DFT results

MoTa4 (R-3m)
functional: HSE06 hybrid DFT
volume: 17 Å³ per atom

C54 TiGe2 (Fddd), +1% biaxial strain in the (010) plane
functional: PET-OMAD-S (machine-learned potential)
volume: 16 Å³ per atom
expt.: unstrained TiGe2 (Fddd): volume 15.97 Å³/atom (diffraction)

AgNaS4SnZn (I-4), +1% biaxial strain in the (100) plane
functional: PET-OMAD-S (machine-learned potential)
volume: 23 Å³ per atom

TaTi2W3Al2 (C2)
functional: EAM (force field)
volume: 17 Å³ per atom

C8H22N2O20 (P-1), at 3 GPa
functional: rVV10
volume: 8 Å³ per atom
expt.: C8H22N2O20 (P-1) at ambient pressure: volume 9.01 Å³/atom (298 K, diffraction)

Co2GaIr2Mn2Si (P-4m2), +0.75% biaxial strain in the (001) plane
functional: HSE06 hybrid DFT
volume: 13 Å³ per atom

BaSi7P10 (P1), -1.6% biaxial strain in the (001) plane
functional: PET-OMat-S (machine-learned potential)
volume: 20 Å³ per atom

C4H5N3O2 (P1), at 2 GPa
functional: PET-OMat-S+D3(BJ) (machine-learned potential)
remark: doubtful: it relaxed to a cell whose proportions differ from the given one's by over 8%
volume: 8 Å³ per atom
expt.: C4H5N3O2 (P1) at ambient pressure: volume 9.69 Å³/atom (105 K, diffraction)